Computed values

We ran DFT-PBE on sodium metathioborate (Pmc2_1) and found that its a is 3.204 angstrom, its unit-cell edge length b is 4.404 angstrom, its unit-cell edge length c is 12.59 angstrom, its crystallographic density Dx is 1.831 g cm⁻³ and its mean NN distance is 2.054 angstrom.

When Sr3VMoO7 (I4mm) is calculated with DFT-r2SCAN (remark: doubtful), the density of states N(E) averaged over approximately EF ± 0.4 eV is 0.277 states/eV per atom, the spin polarization near EF is 29.77 % and the max. atomic spin moment ms is 1.254 Bohr magnetons.

We ran DFT-PBE on Mg2TbCo9 (P63/mmc) and found that its ΔEf is -0.07 eV per atom.

We ran vdW-DF-cx on SnAl2HfO6 (R3) and found that its electron effective mass is 0.78 m_0.

We ran DFT-PBEsol on CrTiNbN3 (P3m1) (remark: doubtful) and found that its density of states N(E) averaged over approximately EF ± 0.4 eV is 0.811 states/eV per atom.

We ran DFT-PBE on Cr3C2N (P-62m) (+1.6% biaxial strain in the (0001) plane, other dimensions held) (remark: doubtful) and found that its mean NN distance is 2.044 angstrom, its min. Cr–1NN distance is 2.040 angstrom and its longest Cr–X distance (X = first-shell neighbor) is 2.052 angstrom.

We ran DFT-r2SCAN on BeHg2SiC2 (P-6m2) and found that its density of states N(E) averaged over approximately EF ± 0.2 eV is 0.326 states/eV per atom.

We ran PBE+U on Eu2Pd2Sn (P4/mbm) and found that its total magnetic moment per atom is 2.85 Bohr magnetons per atom.

When Rb3TiF6 (I4/mmm) is calculated with DFT-PBEsol, the density of states N(E) averaged over approximately EF ± 0.2 eV is 0.624 states/eV per atom, the spin polarization near EF is 97.49 % and the max. atomic spin moment ms is 0.877 Bohr magnetons.

When ScGa3N4 (P-6m2) (at p = 6 GPa) is calculated with DFT (LDA), the atomic volume is 11.0 Å³ per atom.

When In3AlGaAs5 (Cm) is calculated with DFT-PBEsol, the min. Al–1NN distance is 2.453 angstrom and the longest Al–X distance (X = first-shell neighbor) is 2.483 angstrom.

When Hf2WSiC4 (P3m1) (at p = 4 GPa) is calculated with DFT-PBE, the calculated band gap is 0.00 eV.

When SC16 GaAs (Pa-3) (-1.5% biaxial strain in the (111) plane) is calculated with MACE-MPA-0+D3(BJ) (machine-learned potential), the atomic volume is 20.8 Å³ per atom. Measurements on unstrained GaAs (F-43m) find a volume of 22.59 Å³/atom (diffraction).

We ran DFT-PBEsol on ScNbC2 (P4/mmm) and found that its density of states N(E) averaged over approximately EF ± 0.4 eV is 0.193 states/eV per atom.

We ran WC on FeYAsS (P4/nmm) (AFM stacking of FM (110) layers) and found that its total magnetic moment per atom is 0.00 Bohr magnetons per atom.

We ran PET-OMAD-S (machine-learned potential) on Cs5LiTe3 (P-62m) (at p = 2 GPa) and found that its atomic volume is 41.4 Å³ per atom.

We ran DFT (LDA) on LuLaRu6Sn4 (P6/mmm) (at p = 3 GPa) and found that its total magnetic moment per atom is 0.00 Bohr magnetons per atom.

We ran DFT-PBE on ScTlS2 (P6_3/mmc) (under biaxial strain of +2.4% in the (10-10) plane) (remark: doubtful) and found that its low-frequency dielectric constant is 45.9.

We ran DFT-r2SCAN on Mn6InGaC2 (Fm-3m) (NM calculation) and found that its calculated band gap is 0.00 eV.

When Sc2PCl (Fmmm) is calculated with DFT-r2SCAN, the atomic volume is 20.4 Å³ per atom.

When GeSi2O6 (C2) (+0.5% biaxial strain in the (100) plane) is calculated with DFT-r2SCAN, the calculated direct band gap is 5.235 eV.

We ran GFN1-xTB (tight binding) on 4H-silicon carbide (initial space group P63mc, form 2) and found that its energy per atom referenced to the R3m structure is 9.05 meV per atom.

We ran PBE+U on Rb6TiCrO7 (Pc) and found that its ΔEf is -2.21 eV per atom.

We ran PET-OMAD-S (machine-learned potential) on Cd6Hg2S3Se5 (R3m) and found that its lowest zone-center optical phonon frequency (negative if imaginary) is -79.52 cm^-1.

We ran DFT-PBEsol on a two-dimensional structure of NdLaSe6 (remark: doubtful) and found that its density of states N(E) averaged over approximately EF ± 0.2 eV is 0.571 states/eV per atom and its spin polarization near EF is 68.63 %.

We ran HSEsol on Sc3InAl2N6 (Cm) (under biaxial strain of -0.75% in the (001) plane) and found that its calculated band gap is 2.26 eV.

We ran DFT-r2SCAN on Pt2LaZn (P4/mmm) and found that its atomic volume is 19.2 Å³ per atom.

When NbNi3 (Pmmn) ((001) plane strained biaxially by +1.5%, remaining dimensions unchanged) is calculated with DFT-PBEsol, the density of states N(E) averaged over approximately EF ± 0.2 eV is 0.668 states/eV per atom, the E(ε) − E(0) is 7.957 meV per atom and the mean in-plane stress (negative in compression) is 7.378 GPa.

When Ga4P3As (Amm2) (at p = 1.5 GPa) is calculated with DFT-PBE, the electron effective mass is 0.11 m_0.

When Pt (Fm-3m) (-1.5% biaxial strain in the (001) plane) is calculated with PET-OMAD-S (machine-learned potential), the E(ε) − E(0) is 3.229 meV per atom and the mean in-plane stress (negative in compression) is -2.619 GPa.

When lead indium tantalate (I4/m) is calculated with DFT-r2SCAN, the electron effective mass is 0.32 m_0.

When AlBNP (P3m1) (+1% biaxial strain in the (0001) plane) is calculated with DFT-PBE, the a is 3.205 angstrom, the unit-cell edge length c is 5.316 angstrom, the crystallographic density Dx is 2.906 g cm⁻³, the mean NN distance is 1.784 angstrom, the min. P–1NN distance is 1.998 angstrom and the longest P–X distance (X = first-shell neighbor) is 1.998 angstrom.